Benchmark for hexagonal close-packed Na

### Lattice constant a
| source | value | notes |
|---|---|---|
| DFT (PBE) | 3.71 Å | calculated |
| DFT (PBEsol) | 3.685 Å | calculated |
| expt. | 3.767 Å | α, hP2, below 36 K |
| expt. | 3.77 Å | hcp |

### Lattice constant c
| source | value | notes |
|---|---|---|
| DFT (PBE) | 6.23 Å | calculated |
| DFT (PBEsol) | 6.189 Å | calculated |
| expt. | 6.154 Å | hcp A3, below 51 K |
| expt. | 6.15 Å | hcp |

### Volume
| source | value | notes |
|---|---|---|
| RPBE | 39.4 Å³/atom | calculated |
| PET-OMAD-S (machine-learned potential) | 36.42 Å³/atom | calculated |
| MACE-MPA-0 (machine-learned potential) | 36.47 Å³/atom | calculated |
| RPBE+D3 | 38.24 Å³/atom | calculated |
| DFT (PBEsol) | 36.36 Å³/atom | calculated |
| DFT-LDA | 33.36 Å³/atom | calculated |
| r²SCAN+D3(BJ) | 36.3 Å³/atom | calculated |
| PBEsol+D3(BJ) | 33.11 Å³/atom | calculated |
| WC | 36.48 Å³/atom | calculated |
| SevenNet-0 (machine-learned potential) | 37.53 Å³/atom | calculated |
| DFT (PBE) | 37.09 Å³/atom | calculated |
| PET-MAD-S 1.6 (machine-learned potential) | 37.82 Å³/atom | calculated |
| DFT (r2SCAN) | 37.74 Å³/atom | calculated |
| PBE+D4 | 37.26 Å³/atom | calculated |
| expt. | 37.81 Å³/atom | 5 K, diffraction |

### Density
| source | value | notes |
|---|---|---|
| DFT (PBE) | 1.029 g/cm³ | calculated |
| DFT (r2SCAN) | 1.01 g/cm³ | calculated |
| DFT (PBEsol) | 1.05 g/cm³ | calculated |
| expt. | 1.0095 g/cm³ | hcp, 5 K |
| expt. | 1.009 g/cm³ | hcp, 5 K, X-ray |

### Debye temperature
| source | value | notes |
|---|---|---|
| PET-OMAD-S (machine-learned potential) | 163.3 K | calculated |
| DFT (PBE) | 197.1 K | calculated |
| DFT (PBEsol) | 169.3 K | calculated |
| DFT-LDA | 176.9 K | calculated |
| DFT (r2SCAN) | 165 K | calculated |
| expt. | 159 K | hcp, calorimetric |